Calculated properties

Within DFT-r2SCAN, Co₃CdN in Pm3̄m, No. 221 is found to have an a of 3.821 Å. Experiment gives Co3CdN (Pm-3m) a = 3.842 Å (powder XRD).
Fe2B in I4/mcm was studied in DFT-PBEsol, where its a equals 4.983 Å and its unit cell dimension c equals 4.156 Å. Measurements on Fe2B (I4/mcm) find a = 5.11 Å.
SrH₁₂O₆Cl₂ in P321, No. 150 was studied in DFT-HSE06, where its a equals 7.972 Å. As measured, it has a = 7.956, c = 4.116 Å (trigonal).
Nb substituting for Ti in TiCoAl in I4mm (1 in 9) was studied in DFT-r2SCAN, where its a equals 2.828 Å, its unit cell dimension c equals 10.10 Å, its mean distance between the dopant and its 13 nearest neighbours equals 2.770 Å and its lattice volume change on a per-atom basis equals 0.501 %.
Within DFT-HSE06, alpha-PbO2-type SnO₂ in Pbcn, No. 60 is found to have an a of 4.727 Å, a lattice parameter b of 5.741 Å, a unit cell dimension c of 5.231 Å, a D_calc of 7.051 g cm⁻³, an avg. NN distance r_NN of 2.032 Å and a Sn–neighbour distance averaged over the 6 closest atoms of 2.066 Å. In experiments on SnO2 (Pbcn), a = 4.714, b = 5.727, c = 5.214 Å (powder, X-ray diffraction, on the paper's own axes). In experiments on SnO2 (cassiterite, P42/mnm), the density is 7 g/cm³ (synthetic).
SrPbHf₂O₆ in Amm2, No. 38 was studied in DFT-HSE06, where its a equals 4.138 Å, its lattice parameter b equals 8.216 Å and its unit cell dimension c equals 8.241 Å.
Ga substituting for Si in CsCl-type CoSi in Pm-3m (1 in 16) was studied in DFT-PBEsol, where its a equals 2.759 Å, its mean distance between the dopant and its 8 nearest neighbours equals 2.460 Å and its lattice volume change on a per-atom basis equals 0.493 %.
Within DFT-r2SCAN, Sn replacing In (Sn_{In}) in InGa₂As₃ in P1, No. 1 (sublattice concentration 1/6) is found to have an a of 5.837 Å, a lattice parameter b of 7.133 Å, a unit cell dimension c of 8.254 Å, a mean distance between the dopant and its 4 nearest neighbours of 2.645 Å and a lattice volume change on a per-atom basis of 1.201 %.
Si replacing Ge (Si_{Ge}) (next to 5 Ge, 2 Mo and 3 W) in WMo₄Ge₁₀ in Fmmm, No. 69 (sublattice concentration 1/30) was studied in DFT-r2SCAN, where its a equals 4.690 Å, its lattice parameter b equals 8.174 Å, its unit cell dimension c equals 23.45 Å, its mean distance between the dopant and its 10 nearest neighbours equals 2.696 Å and its lattice volume change on a per-atom basis equals -0.375 %.
Li substituting for Ta (site 1 of 2) in 4Hb-TaSe2 in P63/mmc (1 in 12) was studied in r2SCAN+D3(BJ), where its a equals 3.486 Å, its unit cell dimension c equals 25.04 Å, its mean distance between the dopant and its 6 nearest neighbours equals 2.592 Å and its lattice volume change on a per-atom basis equals 0.534 %.
Within DFT-r2SCAN, Ta₂W₃Mo₃ in Pmm2, No. 25 is found to have an a of 3.190 Å, a lattice parameter b of 4.507 Å and a unit cell dimension c of 9.036 Å.
Au₂Sn₃ in R3̄c, No. 167 was studied in DFT-r2SCAN, where its a equals 7.300 Å, its unit cell dimension c equals 16.25 Å, its D_calc equals 9.965 g cm⁻³, its avg. NN distance r_NN equals 2.715 Å and its minimum distance between any two atoms equals 2.715 Å.
Cd replacing Sb (Cd_{Sb}) in Sb₂STe₂ in R3̄m, No. 166 (sublattice concentration 1/14) was studied in r2SCAN+D3(BJ), where its a equals 4.140 Å, its unit cell dimension c equals 29.82 Å, its mean distance between the dopant and its 6 nearest neighbours equals 2.887 Å and its lattice volume change on a per-atom basis equals -0.936 %.
PdNi₇ in R3̄m, No. 166 was studied in DFT-PBEsol, where its a equals 2.512 Å, its unit cell dimension c equals 48.46 Å, its D_calc equals 9.727 g cm⁻³, its avg. NN distance r_NN equals 2.447 Å and its minimum distance between any two atoms equals 2.433 Å.
Zn replacing Ag (Zn_{Ag}) in PdAg₃ in P6₃/mmc, No. 194 (sublattice concentration 1/18) was studied in DFT-r2SCAN, where its a equals 5.696 Å, its unit cell dimension c equals 4.680 Å, its mean distance between the dopant and its 12 nearest neighbours equals 2.828 Å and its lattice volume change on a per-atom basis equals -0.719 %.
Al₇P₆As in Imm2, No. 44 was studied in DFT-PBEsol, where its a equals 3.891 Å, its lattice parameter b equals 27.22 Å and its unit cell dimension c equals 5.495 Å.